When BaSnO3 (Pm-3m) is measured, the Debye temperature is 497 K (single crystal, calorimetric, flux-grown, undoped). When BaSnO3 (cubic, Pm-3m) is measured, the Poisson's ratio is 0.22 (ceramic, 298 K, about 95% dense, derived from measured E and G), the longitudinal speed of sound is 6373 m/s (ceramic, about 95% dense, ultrasonic pulse-echo) and the transverse speed of sound is 3.333 km/s (single crystal, 298 K).
Task: estimate the rigid-ion Morse (force field) result for BaSnO<sub>3</sub> (R-3m, #166).
Answer: elastic stiffness c44 29.40 GPa, ν<sub>VRH</sub> 0.304, longitudinal sound speed in the polycrystalline material 4.913 km s⁻¹, polycrystalline transverse sound velocity 2.607 km s⁻¹ and elastic-constant Debye temperature T<sub>D</sub> 347.5 K

Task: estimate the MACE-MPA-0 (machine-learned potential) result for HgAl<sub>2</sub>O<sub>4</sub> (P-42m, #111).
Answer: elastic stiffness c44 38.89 GPa and ν<sub>VRH</sub> 0.319

Task: estimate the MACE-MPA-0 (machine-learned potential) result for Ni<sub>2</sub>CoCuIn<sub>2</sub> (P3m1, #156).
Answer: elastic stiffness c44 30.47 GPa, ν<sub>VRH</sub> 0.387, longitudinal sound speed in the polycrystalline material 4.393 km s⁻¹, polycrystalline transverse sound velocity 1.889 km s⁻¹ and elastic-constant Debye temperature T<sub>D</sub> 262.6 K

Experiment gives InN (P63mc) a Knoop hardness of 1140 kgf/mm², or 11.18 GPa (wurtzite) and a Debye temperature of 660 K (298 K). Experiment gives InN (P63mc) a C44 of 55 GPa (film, grazing-incidence inelastic x-ray scattering).
Task: estimate the DFT-PBEsol result for wurtzite InN (P63mc).
Answer: elastic stiffness c44 47.80 GPa, ν<sub>VRH</sub> 0.324, Vickers hardness (empirical model) 8.146 GPa, longitudinal sound speed in the polycrystalline material 5.476 km s⁻¹, polycrystalline transverse sound velocity 2.796 km s⁻¹ and elastic-constant Debye temperature T<sub>D</sub> 374.1 K

Task: estimate the PET-OMAD-S (machine-learned potential) result for ordered MgS<sub>0.5</sub>Se<sub>0.25</sub>Te<sub>0.25</sub> (P-4m2, #115).
Answer: elastic stiffness c44 19.18 GPa, ν<sub>VRH</sub> 0.365, longitudinal sound speed in the polycrystalline material 4.727 km s⁻¹, polycrystalline transverse sound velocity 2.181 km s⁻¹ and elastic-constant Debye temperature T<sub>D</sub> 247.4 K

Task: estimate the SevenNet-0 (machine-learned potential) result for Zr<sub>2</sub>RuNiBi<sub>2</sub> (I-42d, #122).
Answer: elastic stiffness c44 14.94 GPa, ν<sub>VRH</sub> 0.415, longitudinal sound speed in the polycrystalline material 3.817 km s⁻¹, polycrystalline transverse sound velocity 1.451 km s⁻¹ and elastic-constant Debye temperature T<sub>D</sub> 175.6 K

Q: What does PET-OMat-S+D3(BJ) (machine-learned potential) give for Cd5BeSe4Te2 (P3m1)?
A: The elastic stiffness c44 is 11.23 GPa, the ν<sub>VRH</sub> is 0.395, the longitudinal sound speed in the polycrystalline material is 3.332 km s⁻¹, the polycrystalline transverse sound velocity is 1.386 km s⁻¹ and the elastic-constant Debye temperature T<sub>D</sub> is 152.7 K.

Task: estimate the PET-OMat-S (machine-learned potential) result for RuCo<sub>3</sub>Al<sub>4</sub> (P4/mmm, #123).
Answer: elastic stiffness c44 129.2 GPa, ν<sub>VRH</sub> 0.253, longitudinal sound speed in the polycrystalline material 6.953 km s⁻¹, polycrystalline transverse sound velocity 4.000 km s⁻¹ and elastic-constant Debye temperature T<sub>D</sub> 575.5 K

Task: estimate the MACE-MPA-0 (machine-learned potential) result for LuZn<sub>2</sub>SbO<sub>6</sub> (R3, #146).
Answer: elastic stiffness c44 69.73 GPa, ν<sub>VRH</sub> 0.112, longitudinal sound speed in the polycrystalline material 4.495 km s⁻¹, polycrystalline transverse sound velocity 2.972 km s⁻¹ and elastic-constant Debye temperature T<sub>D</sub> 421.6 K

Q: What does PET-OMat-S (machine-learned potential) give for Cd<sub>2</sub>Hg<sub>3</sub>ZnS<sub>6</sub> (P3m1, #156)?
A: The elastic stiffness c44 is 16.29 GPa, the ν<sub>VRH</sub> is 0.350, the longitudinal sound speed in the polycrystalline material is 3.617 km s⁻¹, the polycrystalline transverse sound velocity is 1.738 km s⁻¹ and the elastic-constant Debye temperature T<sub>D</sub> is 197.5 K.

Task: estimate the DFT-HSE06 result for LaSr3Pd (I4mm).
Answer: elastic stiffness c44 11.61 GPa, ν<sub>VRH</sub> 0.245, longitudinal sound speed in the polycrystalline material 2.895 km s⁻¹, polycrystalline transverse sound velocity 1.683 km s⁻¹ and elastic-constant Debye temperature T<sub>D</sub> 156.4 K

Q: What does MACE-MPA-0 (machine-learned potential) give for CeCuPO (R-3m)?
A: The elastic stiffness c44 is 63.81 GPa, the ν<sub>VRH</sub> is 0.283, the longitudinal sound speed in the polycrystalline material is 5.567 km s⁻¹, the polycrystalline transverse sound velocity is 3.062 km s⁻¹ and the elastic-constant Debye temperature T<sub>D</sub> is 400.1 K.

Q: What does PET-OMat-S (machine-learned potential) give for Fe<sub>3</sub>Ni<sub>2</sub> (P-3m1, #164)?
A: The elastic stiffness c44 is 17.99 GPa, the ν<sub>VRH</sub> is 0.428, the longitudinal sound speed in the polycrystalline material is 4.896 km s⁻¹, the polycrystalline transverse sound velocity is 1.735 km s⁻¹ and the elastic-constant Debye temperature T<sub>D</sub> is 250.7 K.

Task: estimate the MACE-MPA-0 (machine-learned potential) result for BeZn<sub>4</sub>S<sub>3</sub>Se<sub>2</sub> (R3m, #160).
Answer: elastic stiffness c44 26.56 GPa, ν<sub>VRH</sub> 0.302, longitudinal sound speed in the polycrystalline material 5.006 km s⁻¹, polycrystalline transverse sound velocity 2.667 km s⁻¹ and elastic-constant Debye temperature T<sub>D</sub> 324.5 K

Q: What does PET-OMat-S (machine-learned potential) give for LaNiNb<sub>2</sub>O<sub>7</sub>Cl (P4/mmm, #123)?
A: The elastic stiffness c44 is 29.79 GPa, the ν<sub>VRH</sub> is 0.341, the longitudinal sound speed in the polycrystalline material is 6.469 km s⁻¹, the polycrystalline transverse sound velocity is 3.176 km s⁻¹ and the elastic-constant Debye temperature T<sub>D</sub> is 428.1 K.

Q: What does PET-MAD-S 1.6 (machine-learned potential) give for Sc<sub>2</sub>Ag<sub>2</sub>Cu<sub>2</sub>MgIn (P-4m2, #115) (in the unit cell of Sc<sub>2</sub>Ag<sub>2</sub>Cu<sub>2</sub>InGa)?
A: The elastic stiffness c44 is 59.13 GPa, the ν<sub>VRH</sub> is 0.345, the longitudinal sound speed in the polycrystalline material is 4.530 km s⁻¹, the polycrystalline transverse sound velocity is 2.201 km s⁻¹ and the elastic-constant Debye temperature T<sub>D</sub> is 286.9 K.

Task: estimate the MACE-MPA-0 (machine-learned potential) result for BaSr<sub>2</sub>CaSb<sub>2</sub>O (I4mm, #107).
Answer: elastic stiffness c44 17.97 GPa, ν<sub>VRH</sub> 0.240, longitudinal sound speed in the polycrystalline material 3.723 km s⁻¹, polycrystalline transverse sound velocity 2.176 km s⁻¹ and elastic-constant Debye temperature T<sub>D</sub> 227.8 K

Task: estimate the PET-OMat-S (machine-learned potential) result for Ta<sub>2</sub>W<sub>4</sub>C<sub>3</sub>N<sub>3</sub> (P3m1, #156).
Answer: elastic stiffness c44 166.7 GPa, ν<sub>VRH</sub> 0.258, longitudinal sound speed in the polycrystalline material 6.381 km s⁻¹, polycrystalline transverse sound velocity 3.646 km s⁻¹ and elastic-constant Debye temperature T<sub>D</sub> 546.7 K

Q: What does PET-MAD-S 1.6 (machine-learned potential) give for Li2RaPbSe4 (I-42m)?
A: The elastic stiffness c44 is 14.40 GPa, the ν<sub>VRH</sub> is 0.288, the longitudinal sound speed in the polycrystalline material is 2.942 km s⁻¹, the polycrystalline transverse sound velocity is 1.606 km s⁻¹ and the elastic-constant Debye temperature T<sub>D</sub> is 172.4 K.

Task: estimate the MACE-MPA-0 (machine-learned potential) result for LaCo<sub>3</sub>CuC (P6/mmm, #191).
Answer: elastic stiffness c44 44.71 GPa, ν<sub>VRH</sub> 0.324, longitudinal sound speed in the polycrystalline material 5.030 km s⁻¹, polycrystalline transverse sound velocity 2.567 km s⁻¹ and elastic-constant Debye temperature T<sub>D</sub> 365.5 K

Task: estimate the PET-OMat-S (machine-learned potential) result for Mg<sub>2</sub>InN (R-3m, #166).
Answer: elastic stiffness c44 9.46 GPa, ν<sub>VRH</sub> 0.292, longitudinal sound speed in the polycrystalline material 4.912 km s⁻¹, polycrystalline transverse sound velocity 2.663 km s⁻¹ and elastic-constant Debye temperature T<sub>D</sub> 342.1 K

Q: What does SevenNet-l3i5 (machine-learned potential) give for Sc<sub>5</sub>Co<sub>4</sub>In (P4/mmm, #123)?
A: The elastic stiffness c44 is 21.89 GPa, the ν<sub>VRH</sub> is 0.369, the longitudinal sound speed in the polycrystalline material is 4.705 km s⁻¹, the polycrystalline transverse sound velocity is 2.143 km s⁻¹ and the elastic-constant Debye temperature T<sub>D</sub> is 280.6 K.

Task: estimate the MACE-MPA-0 (machine-learned potential) result for NaScAsH (P6<sub>3</sub>mc, #186) (in the unit cell of NaAlAsH).
Answer: elastic stiffness c44 23.26 GPa, ν<sub>VRH</sub> 0.392, longitudinal sound speed in the polycrystalline material 4.706 km s⁻¹, polycrystalline transverse sound velocity 1.987 km s⁻¹ and elastic-constant Debye temperature T<sub>D</sub> 250.9 K

Q: What does PET-OMat-S (machine-learned potential) give for Pb5Sn3 (P4/mmm)?
A: The elastic stiffness c44 is 5.88 GPa, the ν<sub>VRH</sub> is 0.409, the longitudinal sound speed in the polycrystalline material is 2.240 km s⁻¹, the polycrystalline transverse sound velocity is 0.879 km s⁻¹ and the elastic-constant Debye temperature T<sub>D</sub> is 94.78 K.